DFT results

r2SCAN meta-GGA gives Mn3Ga (Fm-3m) (remark: not the ground state) a net spin moment of 2.73 μB/atom. In experiments on Mn3Ga (cubic D0_3, Fm-3m), the saturation moment per atom is 0.133 μB (film, 300 K, on V-buffered MgO, possible atomic disorder).

DFT (PBEsol) gives Al2MgPt9 (P-3m1, trigonal) a calculated energy gap of 0.00 eV.

rev-vdW-DF2 predicts that kesterite Cu2GeS4Zn (I-4, tetragonal) (+3% biaxial strain in the (110) plane, other dimensions held) has an elastic strain energy of 18.08 meV atom⁻¹ and a mean in-plane normal stress in the tension-positive convention of 4.576 GPa.

DFT (PBEsol) gives HfLa2MgO6 (C2/m, monoclinic) a B0 of 144 GPa.

PET-OMAD-S (machine-learned potential) predicts that GeSe5Sr4 (I4, tetragonal) has a heat of formation of -1.68 eV atom⁻¹.

r2SCAN+D3(BJ) gives ordered GaTa0.5Nb0.5O4 (P2, monoclinic) a mean electronic dielectric constant ε∞ of 4.829 and a static refractive index n(0) averaged over directions of 2.197.

r2SCAN meta-GGA gives Ga4Al3P7 (R3m) (on the lattice of Ga4Al3As7) a calculated energy gap of 1.69 eV.

B3PW91 predicts that α-SSn (Pnma, orthorhombic) has a calculated minimum direct energy gap of 2.269 eV. When SSn (Pnma) is measured, the smallest direct gap is 1.29 eV (orthorhombic layered Pmcn, 300 K, polarised photoluminescence).

BLYP predicts that Ca2Ag (I4/mmm) has a heat of formation of -0.29 eV atom⁻¹.

DFT (PBEsol) predicts that HgIn4As4O (R3m) has a lowest optical phonon frequency at Γ (imaginary shown as negative) of -40.93 cm-1.

WC predicts that MgY2 (P4/mmm, tetragonal) has a density of states within about 0.2 eV of the Fermi energy of 1.393 states/eV per atom.

PET-MAD-S 1.6 (machine-learned potential) gives In4NPSb2 (Amm2, orthorhombic) a B0 of 59 GPa.

MACE-MPA-0 (machine-learned potential) predicts that C5HfMo2Si2 (P3m1, trigonal) (on the lattice of TiMo2Si2C5) (remark: without LO-TO splitting) has a top zone-centre optical mode of 706 cm-1.

DFT (PBEsol) gives Br2Cs2I4S (I4/mmm, tetragonal) a C44 of 7.72 GPa, a highest phonon frequency at q = 0 for the cell used in the calculation of 274.4 cm-1, a polycrystalline Poisson's ratio ν (Hill average) of 0.284, a speed of sound (longitudinal, polycrystalline) of 2.060 km s⁻¹, a transverse elastic wave velocity in the polycrystal of 1.131 km s⁻¹ and an elastic Debye temperature θD of 112.3 K.

HSE06 hybrid DFT gives AgBaS2ScTe (Cmcm, orthorhombic) a calculated energy gap of 1.14 eV.

SG4 gives AlIn2N3 (P-3m1, trigonal) (-2.4% biaxial strain in the (0001) plane) an elastic strain energy of 19.76 meV atom⁻¹ and a mean in-plane normal stress in the tension-positive convention of -12.14 GPa.